How well do first-principles methods describe C30H10F6N2O4S2 (P21/c)?

### Volume
| source | value | notes |
|---|---|---|
| r²SCAN+D3(BJ) | 10.85 Å³/atom | calculated |
| rVV10 | 10.77 Å³/atom | calculated |
| HSE06+D3(BJ) | 11.24 Å³/atom | calculated |
| lab | 11.15 Å³/atom | 296 K, diffraction |